DFT results

Within DFT-PBEsol, Pb6S2Te3Se (Cm) (remark: doubtful) is found to have a directional harmonic mean hole mass ⟨1/m_h*⟩⁻¹ of 0.099 m₀.

FrCsAt2 (P4/mmm) (ε_biax = +0.8% in the (001) plane) was studied in DFT-r2SCAN, where its unit-cell edge length a equals 6.785 angstrom, its lattice parameter c equals 4.740 angstrom, its crystallographic density D_x equals 5.904 g/cm^3, its nearest-neighbor distance averaged over all atoms equals 4.138 angstrom, its shortest At–neighbor distance in the first coordination shell equals 4.138 angstrom and its distance from At to its farthest first-shell neighbor equals 4.138 angstrom.

Within r2SCAN+SOC, LiAgIn2Se3Te (P1) (remark: doubtful: it includes the strain energy of another functional's geometry) is found to have a ΔH_f of -0.73 eV per atom.

InAl3P3As (Pmm2) (on the lattice of GaAl3P3As) was studied in DFT-HSE06, where its computed energy band gap equals 1.97 eV.

Rb2TlI3 (Immm) (+1.5% biaxial strain parallel to (001), zero out-of-plane strain) was studied in DFT-HSE06 (remark: without LO-TO splitting), where its ω_max(Γ) equals 71 cm^-1.

Within DFT-r2SCAN, BaRh (P63/mmc) is found to have a computed energy band gap of 0.00 eV.

Within DFT-PBEsol, SrSn2Te3 (P-3m1) (remark: without LO-TO splitting) is found to have an ω_max(Γ) of 141 cm^-1.

Within DFT-PBEsol, Lu4S (R-3m) (in the Sc4S lattice) (remark: without LO-TO splitting) is found to have an ω_max(Γ) of 366 cm^-1.

Au2Ag8InSb (C2/m) was studied in DFT-r2SCAN (remark: doubtful), where its DOS within ~0.4 eV of E_F equals 0.242 states/eV per atom.

Within DFT-HSE06, Dy2ScInO (P4/mmm) (remark: doubtful) is found to have a DOS within ~0.2 eV of E_F of 0.468 states/eV per atom.

Within DFT-r2SCAN, ZnMoO4 (P21/c) (remark: doubtful: the cell may not be fully relaxed) is found to have an average volume per atom of 26.1 A^3/atom. As measured, ZnMoO4 (P-1) has a volume of 14.27 Å³/atom (diffraction).

Li2IrGa (F-43m) was studied in optB88-vdW, where its average volume per atom equals 13.5 A^3/atom. In the lab, Li2IrGa (Fm-3m) shows a volume of 13.77 Å³/atom (diffraction).

Cu2SnTe3 (Imm2) (ε_biax = +1.6% in the (001) plane) was studied in HSE12s (remark: doubtful), where its computed minimum direct band gap equals 0.352 eV.

HfSi5Mo2Ru4 (I4/mmm) was studied in PET-OMAD-S (machine-learned potential), where its single-crystal elastic constant C44 equals 100.6 GPa, its Poisson's ratio (Hill) equals 0.327, its polycrystalline longitudinal sound velocity equals 6.190 km s⁻¹, its polycrystalline shear wave velocity equals 3.140 km s⁻¹ and its Debye temperature Θ_D from the average sound velocity equals 440.9 K.

Within SOGGA11-X, inverse perovskite Sr3SnO is found to have a computed minimum direct band gap of 1.458 eV.

Within DFT-r2SCAN, ordered Hg0.8Cd0.2Se0.4Te0.6 (Imm2) (ε_biax = -1% in the (010) plane) is found to have a distance from Hg to its farthest first-shell neighbor of 2.827 angstrom and an ε_zz (z normal to the (010) plane) of 0.976 %.

HfVAl (P4/nmm) was studied in DFT-HSE06 (remark: doubtful: it includes the strain energy of another functional's geometry), where its ΔH_f equals -0.23 eV per atom.

Within DFT (LDA), ordered Ba0.5Ca0.5Cu2Si2N (Cmmm) is found to have a computed energy band gap of 0.00 eV.

Within DFT-PBEsol, BaCaFe (P21/m) is found to have an average volume per atom of 33.7 A^3/atom.

Ag2B (P63/mmc) was studied in r2SCAN+SOC, where its computed energy band gap equals 0.00 eV.

Na3ClF2 (P-3m1) was studied in SOGGA11, where its ε_s equals 9.5.

LiLa2TaO6 (P21/c) was studied in DD-r2SCANH, where its computed energy band gap equals 6.52 eV.

Within LC-ωPBE, Li2MgI4 (C2/m) is found to have a Debye temperature Θ_D from the average sound velocity of 150.0 K.

LaIn2Al (P4/mmm) was studied in PET-OMAD-S (machine-learned potential), where its average volume per atom equals 24.4 A^3/atom.